formula & symmetry & case & functional & volume per atom [Å^3/atom] & observed \\
\hline
HfZrNb4N6 & C2/m & - & PW91 & 11.3 & - \\
TaMo3S7Te & Cm & -0.5% biaxial strain in the (100) plane & r²SCAN+D3(BJ) & 19.0 & - \\
Li2SrGa2 & I4/mmm & - & PET-OMAD-S (machine-learned potential) & 21.4 & - \\
ZrTiV2Co4Si4 & Pm & (001) biaxial strain, ε = +1% & PBE & 13.2 & - \\
SiGe7 & P3m1 & [0001] axis strained uniaxially by -1.5% & LDA & 21.6 & - \\
CdSnO3 & C2/m & - & PET-OMAD-S (machine-learned potential) & 13.3 & - \\
Hf5CB4 & R-3m & - & PBE & 13.7 & - \\
AgAu4Pd & P-6m2 & at 9 GPa & EAM (force field) & 16.0 & - \\
YSc4N5 & Immm & - & PBE & 12.2 & - \\
BaSrMnWO6 & F-43m & at 8 GPa & SevenNet-0 (machine-learned potential) & 13.3 & - \\
CsNbWO6 & Imma & - & PET-OMat-S (machine-learned potential) & 16.4 & - \\
KCo2In9 & P6/mmm & at 2 GPa & PET-MAD-S 1.6 (machine-learned potential) & 22.6 & KCo2In9 (P6/mmm) at ambient pressure: volume 23.63 Å³/atom (293 K, diffraction) \\
Ti3V2CN4 & R3m & at 6 GPa & SevenNet-l3i5 (machine-learned potential) & 9.1 & - \\
Ga5AlN6 & R3 & - & r²SCAN & 11.3 & - \\
PbRuO3 & Pm-3m & - & PBEsol & 12.1 & - \\
SnSi7 & P-43m & (001) biaxial strain, ε = -1% & MACE-MPA-0 (machine-learned potential) & 22.0 & - \\
In3Ga2PAs4 & R3m & - & PBEsol & 25.4 & - \\
SnGeTe2 & R-3m & - & LDA & 27.9 & - \\
ZrSi7C8 & P3m1 & - & PBE & 11.2 & - \\
Al4Te2SeS & P3m1 & +1.5% biaxial strain in the (0001) plane & r²SCAN+D4 & 27.9 & - \\
Rb2AuGaBr6 & Fm-3m & - & PBEsol & 30.1 & - \\
BaSrTi2O6 & P4/mmm & - & PBEsol & 12.2 & - \\
cubic GeTe & Fm-3m & - & LDA & 25.0 & volume 27.16 Å³/atom (diffraction) \\
WHfSSe3 & P3m1 & - & PBE+D3(BJ) & 21.2 & - \\